First-principles data

tetragonal LaInN2 (P4/mmm) by PET-OMat-S (machine-learned potential) -> average volume per atom 16 Å^3/atom
trigonal HgMg3S3Se (P3m1) by SevenNet-0 (machine-learned potential) -> average volume per atom 25 Å^3/atom
GaTe (gallium telluride), two-dimensional structure, -2.4% biaxial strain in its plane by HSE06@PBE -> ionization energy 5.5 eV
trigonal selenium (P3_221), -2.25% uniaxial strain along [11-20] by GLLB-SC (remark: doubtful) -> direction-averaged hole mass mh (harmonic mean) 0.396 m₀ [experimental value: unstrained Se (trigonal, P3121): hole mass = 1.4 m_e (density-of-states)]
TaW2MoP4 (Pmm2) by r2SCAN -> near-Fermi-level density of states (DOS, window half-width ≈ 0.2 eV) 0.377 states/eV per atom
trigonal GaAl3N4 (P3m1), -0.5% biaxial strain in the (0001) plane by HSE06@PBE -> calculated smallest valence-to-conduction band gap at the same k-point 4.736 eV [experimental value: GaAl3N4 (alloy, P63mc): band gap = 5.2 eV (film, doped, 295 K, photoluminescence)]
rhombohedral Ti3Mo3Co7 (R3m) by EAM (force field) -> average volume per atom 14 Å^3/atom
monoclinic TaAsO (P2_1/c) by SCAN (remark: doubtful: it includes the strain energy of another functional's geometry) -> heat of formation -1.4 eV atom⁻¹
rutile germanium dioxide, -1% biaxial strain in the (001) plane by PBE -> calculated band gap 1.2 eV [experimental value: unstrained GeO2 (rutile, P42/mnm): band gap = 4.6 eV (single crystal, spectroscopic ellipsometry)]
CaCu5-type SrCu5, +1.5% biaxial strain in the (0001) plane by PET-OMat-S (machine-learned potential) -> strain energy per atom 2.311 meV/atom, direction-averaged in-plane stress σip (positive for tension) 1.500 GPa
trigonal InGaSb2 (P3m1) by PET-OMAD-S (machine-learned potential) -> lowest optical phonon frequency at Γ (imaginary shown as negative) 28.50 cm⁻¹
orthorhombic InZn3 (Pmm2), on the lattice of CdZn3 by PBE -> near-Fermi-level density of states (DOS, window half-width ≈ 0.2 eV) 0.360 states/eV per atom, Fermi velocity averaged over the Fermi surface 11.48 10⁵ m/s
ThCr2Si2-type LaCo2Si2 (I4/mmm) by PBE -> near-Fermi-level density of states (DOS, window half-width ≈ 0.2 eV) 0.737 states/eV per atom
tetragonal Ni2Zn2SbAs (P4mm), -1.5% uniaxial strain along [001] by PBEsol -> calculated band gap 0.0 eV
pyrochlore yttrium hafnate, at 16 GPa by GLLB-SC -> calculated smallest valence-to-conduction band gap at the same k-point 5.664 eV
hexagonal YGe2 (P6/mmm) by PET-MAD-S 1.6 (machine-learned potential) -> average volume per atom 21 Å^3/atom